Formula  Symmetry  Case  Theory  Result  lab value
CaV2O6  C2/m  (010) surface, 5.5 Å film  PBEsol  ionization energy 7.44 eV  -
(11-20) hexagonal FeSe surface  P63/mmc, no. 194  7.4 Å film  PBEsol  work function 4.65 eV  FeSe (P4/nmm): work function = 5.05 eV (on the (001) face, by laser photoemission, on a cleaved crystal)
(0001) corundum-type In2S3 surface  -  8.7 Å film  LDA  surface energy 0.19 J/m²  -
orthorhombic YSc3Al2N6  Pmm2, no. 25  -  PET-OMat-S (machine-learned potential)  volume 11.2 Å³ per atom  -